Calculated properties

Crystal; Symmetry; System; Functional; Remark; Result; measured
tetragonal Ba2ZnF6; I4/mmm; -3% (110) biaxial strain; AM05; -; atomic volume 14.4 A^3/atom; -
PdTe2; P-3m1; -3% biaxial strain in the (10-10) plane; r2SCAN meta-GGA; doubtful; energy relative to the unstrained structure 11.93 meV per atom; -
monoclinic Ag2Cu2AlInGa2Se4Te4; C2; -; r2SCAN meta-GGA; -; atomic volume 26.8 A^3/atom; -
15R-ZnS; -; -; r2SCAN meta-GGA; -; me* 0.20 m_e; ZnS (phase not stated): electron mass 0.28 m_e (at Γ)
tetragonal Ce2MnRuSi2; P-4m2; -; DFT (PBEsol); -; "lattice parameter a 4.142 Å; unit cell dimension c 6.523 Å; ρ 7.307 g/cc; average nearest-neighbour interatomic distance 2.572 Å"; -
orthorhombic BaSi2; -; at 2 GPa; HSE06 hybrid DFT; -; computed lowest direct band-gap energy E_dir 1.356 eV; BaSi2 (Pnma): smallest direct gap 1.39 eV (film, 500 nm, 295 K, direct absorption edge from photocurrent spectrum)
orthorhombic Fe2Pd3Ni3; Pmmm; -; EAM (force field); without LO-TO splitting; highest-frequency Γ mode without LO–TO splitting 258 1/cm; -
Si2Te5; C2/m; -; WC; doubtful: it relaxed to a cell whose proportions differ from the given one's by over 8%; computed energy gap 0.00 eV; -
orthorhombic Ag5Pd3Al; Imm2; +1.2% (010) biaxial strain; CHGNet 0.3.0 (machine-learned potential); -; atomic volume 16.9 A^3/atom; -
tetragonal Ru2CoNiAl4; P4/mmm; ordering with P4/mmm symmetry, 33% of pairs unlike; SevenNet-0 (machine-learned potential); -; atomic volume 12.7 A^3/atom; -
rhombohedral MgZn4Se2Te3; R3m; uniaxial [11-20] strain of -2%; DFT (PBEsol); -; atomic volume 26.4 A^3/atom; -
orthorhombic TaSiC2; Pmm2; -; r2SCAN meta-GGA; -; atomic volume 11.6 A^3/atom; -
MnAl6Pb2; P-62m; -; r2SCAN meta-GGA; -; atomic volume 19.8 A^3/atom; -
rhombohedral Y2Hf2Ni3; R-3m; -; TM; -; N(E) within ~0.2 eV of EF 0.776 states/eV per atom; -
monoclinic In5GaP4Sb2; Cm; +0.8% (001) biaxial strain; PET-OMat-S (machine-learned potential); -; atomic volume 28.8 A^3/atom; -
rhombohedral Ti3Te4; R-3; +2% (0001) biaxial strain, out-of-plane dimension fixed; HISS+SOC; -; "energy relative to the unstrained structure 5.430 meV per atom; direction-averaged in-plane stress σip (positive for tension) 1.440 GPa"; -